Na$_{3}$TaO$_{4}$ (C2/c, monoclinic) by HSE -> calculated band gap 6.26 eV
RbAg$_{2}$As (I4$_{1}$/amd, tetragonal) by HSEsol -> calculated band gap 1.02 eV
Cs$_{2}$LiInCl$_{6}$ (P$\bar{3}$m1, trigonal) by r2SCAN+rVV10 -> magnetic moment 0.00 μB/atom
CsPbI$_{3}$ (P6$_{3}$/mmc, hexagonal) by r2SCAN+rVV10 -> magnetic moment 0.00 μB/atom
CsCo(SeO$_{4}$)$_{2}$ (P$\bar{3}$, trigonal) by r2SCAN+U -> formation energy -1.10 eV/atom
Mn(NH$_{3}$)S (P$\bar{1}$, triclinic) by r2SCAN+rVV10 -> calculated least direct gap 2.57 eV
MoO$_{3}$ (P$\bar{1}$, triclinic) by r2SCAN+rVV10 -> density 4.51 g/cm³, energy above competing phases 40 meV/atom, cohesive energy 5.69 eV/atom [observed: MoO3 (Pnma): density 4.69 g/cm³ (298 K); MoO3 (rhombic, Pnma): cohesive energy 5.5367 eV per atom (0 K)]
RuRhGaGe$_{2}$ (Pcca, orthorhombic) by mBJ -> calculated excess of the least direct gap over the band gap in mBJ 0.02 eV
Cu$_{2}$HgSiS$_{4}$ (I$\bar{4}$2m, tetragonal) by HSEsol -> calculated least direct gap 1.69 eV, density 5.33 g/cm³, energy above competing phases -30 meV/atom [observed: Cu2HgSiS4 (orthorhombic, Pmn21): density 5.2271 g/cm³ (X-ray density)]
Mn$_{3}$FeSnSb$_{3}$ (C2/c, monoclinic) by r²SCAN -> formation energy -0.09 eV/atom
Mg4CdSeS4 (I-4) by HSE -> calculated band gap 3.77 eV
Mg$_{3}$Ti$_{4}$V$_{2}$N$_{9}$ (I4$_{1}$/a, tetragonal) by r²SCAN -> magnetic moment 0.00 μB/atom
EuPt4B (P6/mmm) by GGA-PBE -> volume 16.8 Å³/atom [observed: volume 16.94 Å³/atom (293 K, diffraction)]
RbCoGe$_{2}$O$_{6}$ (C2/c, monoclinic) by r2SCAN+rVV10 -> bulk modulus 99 GPa
PaRh2In (No. 139) by r²SCAN -> volume 18.8 Å³/atom
Rb$_{2}$NiMnBr$_{6}$ (P4/mbm, tetragonal) by r2SCAN+U+rVV10 -> density 4.49 g/cm³